Calculated properties

GaB2N2P in Amm2 / r2SCAN+rVV10 / theoretical smallest direct gap: 1.261 eV
CuAu-ordered Ga0.5Al0.5N in P-4m2, applied [110]–[001] shear of +4.5% / GW (G₀W₀@PBE) / theoretical smallest direct gap: 3.924 eV
ordered Sc0.5In0.5N in R-3m, +2.4% equibiaxial strain in (0001), other strain components zero / r2SCAN meta-GGA / theoretical smallest direct gap: 2.614 eV
KAgO in I4/mmm / r2SCAN meta-GGA / theoretical smallest direct gap: 1.925 eV
TlPbClI2 in P4/mmm, at 4.5 GPa / DFT (PBE) / theoretical smallest direct gap: 0.406 eV
YAg2InH8 in I-4 / DFT (PBEsol) (remark: doubtful: the gap is so narrow that the bands may be crossed or inverted) / theoretical smallest direct gap: 0.325 eV
γ-gallium selenide, +2% equibiaxial strain in (0001), other strain components zero / DFT (PBEsol) / theoretical smallest direct gap: 0.309 eV; vs experiment: unstrained GaSe (R3m): band gap = 2.0 eV
ordered Sc0.5In0.25Ga0.25N in P21/m, biaxial ε∥ = -0.8%, (001) plane / PBE0 / theoretical smallest direct gap: 3.289 eV
stishovite (silica) in P42/mnm, uniaxial [110] strain of +2.4% / HSE06@PBE / theoretical smallest direct gap: 6.935 eV; vs experiment: unstrained SiO2 (P42/mnm): optical gap = 8.75 eV (single crystal, 290 K, optical absorption threshold)
CsBaI3 in Pnma, uniaxial [001] strain of -2.25% / AM05 / theoretical smallest direct gap: 3.812 eV
SrZrO3 in Pnma, -2% uniaxial strain along [010] / rSCAN / theoretical smallest direct gap: 4.285 eV
strontium lanthanum gallate in I4mm / GW (G₀W₀@PBE) / theoretical smallest direct gap: 5.444 eV